Calculated properties

At the MS2 level, WCl6 (space group R-3) shows a volume of 29.4 Å³ per atom. When it is measured, the volume is 25.50 Å³/atom (diffraction).
At the r2SCANh level, KLuW2O8 (space group C2/c) shows a formation energy of -2.74 eV per atom.